We ran GGA-PBE on Rb$_6$BiAs in P4/mmm, no. 123 and found that its unit-cell parameter a is 6.269 Å, its cell parameter along the c axis is 8.952 Å, its theoretical density is 3.760 g/cm^3, its average distance from each atom to its closest neighbor is 3.825 Å, its shortest center-to-vertex distance in the Rb coordination polyhedron is 3.797 Å and its distance from rubidium to the furthest atom in its first coordination sphere is 4.665 Å.
We ran GGA-PBE on half-Heusler MgAuSn in F-43m and found that its unit-cell parameter a is 6.510 Å, its theoretical density is 8.185 g/cm^3, its average distance from each atom to its closest neighbor is 2.819 Å, its shortest center-to-vertex distance in the Au coordination polyhedron is 2.819 Å and its distance from gold to the furthest atom in its first coordination sphere is 2.819 Å. Experimentally, it has a = 6.41 Å (diffraction).
We ran PBE+U on Ca$_2$CdCr$_3$O$_9$ in P2$_1$/m, no. 11 and found that its unit-cell parameter a is 8.914 Å, its lattice parameter b is 3.019 Å, its cell parameter along the c axis is 12.64 Å and its lattice angle β of the conventional cell is 104.6 deg.
We ran GGA-PBEsol on wurtzite CdS in P63mc (-1% uniaxial strain along [11-20]) and found that its unit-cell parameter a is 4.134 Å, its cell parameter along the c axis is 6.737 Å, its theoretical density is 4.847 g/cm^3, its average distance from each atom to its closest neighbor is 2.522 Å, its shortest center-to-vertex distance in the S coordination polyhedron is 2.522 Å and its distance from sulfur to the furthest atom in its first coordination sphere is 2.528 Å. In experiments on unstrained CdS (hexagonal, P63mc), a = 4.137, c = 6.716 Å and the density is 4.824 g/cm³ (single crystal, 298 K).